| formula | space group | system | theory | remark | result | observed |
|---|---|---|---|---|---|---|
| IrBaNa2O4 | I-4m2 | - | HSE06 | - | maximum site-projected spin moment 1.715 Bohr magnetons | - |
| RuLaBa2O6 | R-3 | under uniaxial strain of +1.6% in the [1-100] direction | vdW-DF2 | - | maximum site-projected spin moment 1.907 Bohr magnetons | unstrained RuLaBa2O6 (P-1): ordered moment 1.96 μB (powder, for Ru, neutron diffraction) |
| PuCsCO5 | P63/mmc | - | HISS | - | maximum site-projected spin moment 2.457 Bohr magnetons | - |
| RhKF6 | R-3 | +2% biaxial strain parallel to (10-10), zero out-of-plane strain | HSE06 | - | maximum site-projected spin moment 1.361 Bohr magnetons | - |
| CrSrF4 | I4/mcm | AFM, alternating (101) planes | PBEsol | - | maximum site-projected spin moment 2.953 Bohr magnetons; total energy with respect to the ferromagnetically initialized calculation -4.08 meV per Cr atom | - |
| NpCl4 | I41/amd | - | sX-LDA | - | maximum site-projected spin moment 3.339 Bohr magnetons | - |
| V2SnHf2S10 | P-3m1 | - | HSEsol | - | maximum site-projected spin moment 1.272 Bohr magnetons | - |
| CrSr2F6 | Cmce | - | PBEsol | - | maximum site-projected spin moment 3.404 Bohr magnetons | - |
| MgVF6 | C2/m | +2% biaxial strain in the (100) plane, other dimensions held | HSE06 | doubtful | maximum site-projected spin moment 0.823 Bohr magnetons; energy difference ΔE with respect to the unstrained lattice 2.369 meV atom⁻¹; average in-plane stress (σ_xx + σ_yy)/2 (tensile > 0) 1.471 GPa | - |
| perovskite MnTlF3 | - | under uniaxial strain of -1% in the [001] direction | PBEsol | - | maximum site-projected spin moment 4.475 Bohr magnetons; E_MCA (positive: easy axis, negative: easy plane) 0.001 meV atom⁻¹; magnetocrystalline anisotropy energy density (positive for an easy axis) 0.010 MJ/m³; element-resolved orbital moment for the most magnetic element -0.001 Bohr magnetons; energy difference ΔE with respect to the unstrained lattice 0.508 meV atom⁻¹; uniaxial stress σ (positive in tension) -0.872 GPa | unstrained MnTlF3 (cubic perovskite, Pm-3m): ordered moment 4.9 μB (for Mn, 4.2 K, neutron diffraction) |
| Mn2PbHgTe4 | C2/m | at the lattice parameters of HgPbZn2Te4 | HSE06 | - | maximum site-projected spin moment 4.455 Bohr magnetons | - |
| Al8Cu4Np | I4/mmm | +4.5% biaxial strain parallel to (001), zero out-of-plane strain | PBEsol | doubtful: the result may have an error that comes from the set-up or the analysis | maximum site-projected spin moment 3.748 Bohr magnetons | - |
| K2NiPbO4 | P2/m | spins alternating (001) planes | r2SCAN | - | maximum site-projected spin moment 1.677 Bohr magnetons; ΔE relative to the ferromagnetic (FM) start -0.32 meV per Ni atom | - |
| NbTiLu2O7 | Cmcm | - | HSE06 | - | maximum site-projected spin moment 0.922 Bohr magnetons | - |
| CdGdAsO | P4/nmm | (001) plane strained biaxially by -0.8% | PBEsol+SOC | - | maximum site-projected spin moment 6.720 Bohr magnetons; largest single-atom μ_orb (magnitude) 0.033 Bohr magnetons | - |
| NiWO4 | P2/c | at 8 GPa | PBEsol+U | - | maximum site-projected spin moment 1.720 Bohr magnetons | NiWO4 (P2/c): ordered moment 2.25 μB (for Ni, by neutron diffraction, on a single crystal) |